At the Boltzmann equation in PET-MAD, on a structure that the potential relaxed and DFT didn't level, ZnRh2O4 (space group Fd-3m) (temperature: 300) shows a MLIP-BTE ⟨κ_lat⟩ at 300 K of 45.32 W/mK, a lattice thermal conductivity along the most conductive direction at 300 K from the Boltzmann transport equation with a machine-learned potential of 45.32 W/mK, a lattice contribution to the thermal conductivity at 300 K, minimized over direction (Boltzmann equation, ML interatomic potential) of 45.32 W/mK, a lattice thermal conductivity anisotropy ratio κ_max/κ_min at 300 K (BTE, machine-learned potential) of 1.00, an average isotopically pure lattice thermal conductivity at 300 K (BTE, machine-learning potential) of 47.30 W/mK and an avg. phonon linewidth/frequency (300 K, BTE, ML potential) of 0.35 %. According to Boltzmann equation in r2SCAN+rVV10, zinc-blende CdTe (space group F-43m) (temperature: 300) has an average κ_L at 300 K (BTE, r2SCAN) of 5.49 W/mK, a worst-direction phonon thermal conductivity k_ph at 300 K (Boltzmann transport, r2SCAN) of 5.49 W/mK, a lattice thermal conductivity anisotropy ratio κ_max/κ_min at 300 K (BTE, r2SCAN) of 1.00, a r2SCAN+vdW average phonon linewidth-to-frequency ratio at 300 K of 2.7 % and a relative coherence contribution to the lattice thermal conductivity at 300 K (BTE, r2SCAN) of 1.62 %. Measurements on it find a thermal conductivity of 7.5 W/(m K) (300 K). According to r2SCAN+U, NiGeO3 (space group Pbca) has a calculated bandgap energy of 2.79 eV. According to Boltzmann equation in r2SCAN+rVV10, BaSi2-type BaGe2 (temperature: 300) has an average κ_lat (r2SCAN+vdW, 300 K) of 1.16 W/mK, a worst-direction phonon thermal conductivity k_ph at 300 K (Boltzmann transport, r2SCAN) of 1.02 W/mK, a lattice thermal conductivity anisotropy ratio κ_max/κ_min at 300 K (BTE, r2SCAN) of 1.27, a mean relative phonon linewidth at 300 K (BTE, r2SCAN) of 1.88 % and a relative coherence contribution to the lattice thermal conductivity at 300 K (BTE, r2SCAN) of 9.39 %. At the r2SCAN level, Pd3Ag2Zn (space group P4/mmm) shows a volume per atom of 15.4 Å³ per atom. At the r2SCAN level, Heusler LiAg2Sn (space group Fm-3m) shows a formation energy per atom of -0.19 eV atom⁻¹. At the r2SCAN level, WMo3Re4 (space group Pm) shows a volume per atom of 15.3 Å³ per atom. According to r2SCAN+U, with HSE06's ε∞, Li6Mg3CrGe2O12 (space group P1) has a highest zone-centre phonon wavenumber with the longitudinal-optical (LO) correction of 845 1/cm. According to r2SCAN, Al5GeO2N5 (space group P6_3mc) has a magnetization M of 0.00 μB/atom. At the r2SCAN level, La2InO (space group P4/nmm) shows an elastic shear modulus of 11 GPa and a Young modulus of 32 GPa. At the r2SCAN+rVV10 level, CaGa2Si2As2 (space group P-3m1) shows a formation energy per atom of -0.54 eV atom⁻¹. According to r2SCAN, of the electrons alone, at long wavelengths, Li2TiS3 (space group P-1) has a linear birefringence of 0.674 and a n of 2.990. At the r2SCAN+rVV10 level, K3C4S (space group R-3m) shows a density ρ of 1.72 g/cm³, a ΔE vs. competing phases of 32 meV per atom, an atomisation energy per atom of 5.05 eV atom⁻¹ and a DOS at the Fermi level of 0.16 per eV per atom. At the r2SCAN level, LiCuMn7Te12 (space group P-3m1) shows a formation energy per atom of -0.47 eV atom⁻¹. According to r2SCAN, ScGe3Te6 (space group P312) has a calculated bandgap energy of 0.00 eV. At the r2SCAN+D4 level, Ti2NbTe6 (space group P-31m) shows an energy of exfoliation of 19.0 meV Å⁻².